Calculated properties

Crystal  Symmetry  Case  Method  Remark  Highest Γ-point phonon frequency [1/cm]  lab value
PtFe2  No. 225  -  PBEsol  without LO-TO splitting  213  -
ordered In0.75Ga0.25As0.75Sb0.25  No. 160  -  MACE-MPA-0 (machine-learned potential)  without LO-TO splitting  227  -
β-Si3N4  -  (0001)-plane biaxial strain: +1%  PBEsol  without LO-TO splitting  1023  unstrained Si3N4 (P63/m): highest zone-centre phonon 1047 cm⁻¹ (Raman)
CsCl-type FeSi  -  (111)-plane biaxial strain: -1%  PBEsol  without LO-TO splitting  350  unstrained FeSi (cubic B20, P213): highest zone-centre phonon 436 cm⁻¹ (Raman scattering)